DFT results

Q: What does r²SCAN give for orthorhombic Ba3SiTe5 [Pna2_1]?
A: The volume is 39.7 Å³/atom.

Task: estimate the r²SCAN result for monoclinic Sc4Hf2C5 [P2/m].
Answer: volume 14.0 Å³/atom

Q: What does r2SCAN+D4 give for monoclinic Ge3MoTe3O2F16 [C2]?
A: The volume is 15.2 Å³/atom.

Task: estimate the two-component LDA result for monoclinic CoPdO2 [C2/m].
Answer: positron lifetime in the perfect crystal 120 ps

Q: What does HSE06+D3 give for tetragonal HgInAlS4 [I-4]?
A: The volume is 22.8 Å³/atom.

Q: What does r²SCAN give for monoclinic Zr19TiSnSb12N3 [Cm]?
A: The volume is 20.7 Å³/atom.

Q: What does PBEsol give for tetragonal TlNbO3 [P4mm]?
A: The volume is 15.7 Å³/atom.

Task: estimate the r2SCAN+rVV10 result for the (110) surface of antiperovskite Ba3SnO [Pm-3m].
Answer: surface energy 0.65 J/m2

Task: estimate the r2SCAN+rVV10 result for rhombohedral GaMoTe2S [R3m].
Answer: energy of formation -0.49 eV/atom

Q: What does r2SCAN+rVV10 give for Ce4Sn3 [I-43d] (remark: the magnetic order is undecided)?
A: The largest atomic moment is 1.07 μB, the magnetisation is 0.00 T, the size of the spin polarisation at Fermi level is 0.00 % and the lead of parallel spins over the best other order is -7 meV per magnetic atom.

Task: estimate the r²SCAN result for tetragonal Ta2W9Sn [I4/mmm].
Answer: shear modulus 121 GPa and Young's modulus 313 GPa

Experimentally, TiO2 (phase not stated) has a Young's modulus of 280 GPa (typical, dense ceramic). Experimentally, TiO2 (rutile, P42/mnm) has a shear modulus of 115 GPa.
Q: What does r2SCAN+U give for TiO2 [C2/m]?
A: The shear modulus is 58 GPa and the Young's modulus is 153 GPa.

Task: estimate the rev-vdW-DF2 result for hexagonal AgCl [P6_3/mmc].
Answer: net moment 0.00 μB/atom

Q: What does RPBE give for monoclinic AcN2(10-1) [C2/c]?
A: The adsorption energy of H by RPBE is 0.09 eV.

Task: estimate the r2SCAN+rVV10 result for BiAlS3 [Pm].
Answer: bulk modulus 34 GPa

Q: What does r2SCAN+U give for Mg12Ni23VO36 [Amm2]?
A: The energy of formation is -1.87 eV/atom.

Experimentally, ZnP2 (P21/c) has a hole mass of 4.27 m_e (along a, exciton reflectivity and transmission spectra).
Task: estimate the HSE06 with spin-orbit coupling where it matters, averaged at 300 K result for orthorhombic ZnP2 [Pna2_1].
Answer: mean hole mass in HSE06 0.54 mₑ

Q: What does r2SCAN0 give for triclinic PtAl7F24 [P-1] (remark: the magnetic order is undecided)?
A: The net moment is 0.03 μB/atom.

Q: What does r²SCAN give for hexagonal Be3BN3 [P6_3mc]?
A: The net moment is 0.00 μB/atom.

Task: estimate the r²SCAN result for tetragonal Tl12Ru12O41 [I-4m2].
Answer: density 8.93 g/cm³, energy above competing phases -1 meV/atom and cohesive energy 4.39 eV/atom

Task: estimate the r2SCAN+rVV10 result for tetragonal HfZrGe2SbTe [P4/nmm].
Answer: shear modulus 69 GPa and Young's modulus 170 GPa

Q: What does r²SCAN give for monoclinic Cs3B4C32 [P2/m]?
A: The energy of formation is -0.09 eV/atom.

Q: What does r²SCAN give for monoclinic Zr5TaC6 [C2/c]?
A: The density is 7.74 g/cm³, the energy above competing phases is -6 meV/atom, the cohesive energy is 7.82 eV/atom and the states at Fermi level is 0.17 per eV per atom.

Task: estimate the PBEsol result for cubic Ta2ReZn(310) [Fm-3m].
Answer: surface energy 2.40 J/m2